| Crystal | Space group | System | Method | Remark | Volume [Å3/atom] | expt. |
|---|---|---|---|---|---|---|
| Cd2Zn5S7 | R3m, rhombohedral | - | Stillinger-Weber (force field) | - | 21.1 | - |
| NbW3Ni4Ge4 | Pm, monoclinic | (001) in-plane biaxial strain of +1.5% | r2SCAN | - | 13.8 | - |
| YPb3 | Pm-3m, cubic | - | LDA | - | 27.1 | volume 28.05 Å³/atom (diffraction) |
| Zr4C3P | R-3m, rhombohedral | - | HSE06 | - | 14.2 | - |
| Mg2Sc6O | Fm-3m, cubic | (001) in-plane biaxial strain of -2.4% | MACE-MPA-0 (machine-learned potential) | - | 20.8 | - |
| W2S3Se | R3m, rhombohedral | (0001) in-plane biaxial strain of -1.2% | rVV10 | - | 18.9 | - |
| Fe3GaC2 | P6_3/mmc, hexagonal | - | HISS | doubtful | 10.0 | - |
| Sc2Rh4ZnAl | R-3m, rhombohedral | - | r²SCAN+rVV10 | - | 14.6 | - |
| Y2TaNbO8 | P2, monoclinic | - | PBEsol | - | 12.0 | - |
| hexagonal lithium peroxide | - | P63/mmc symmetry prior to optimization | TM | - | 7.9 | volume 8.37 Å³/atom (diffraction) |
| Ba3Al2In4 | C2/m, monoclinic | P = 3 GPa | r2SCAN | - | 30.2 | - |
| PtCu3 | P4/nmm | -2.4% biaxial strain in the (001) plane | r2SCAN | - | 12.4 | - |
| orthorhombic tridymite (silica) | C222_1, orthorhombic | - | r2SCAN | - | 14.9 | volume 15.08 Å³/atom (diffraction) |
| L12 PdCu3 | - | uniaxial strain ∥ [110]: +1.5% | r2SCAN | - | 12.5 | unstrained PdCu3 (Pm-3m): volume 12.56 Å³/atom (diffraction) |
| Co4Pt | I4/m | spins parallel | LDA | - | 11.1 | - |
| TiPt2S6 | R-3 | at 1.5 GPa | PET-OMat-S+D3(BJ) (machine-learned potential) | - | 17.7 | - |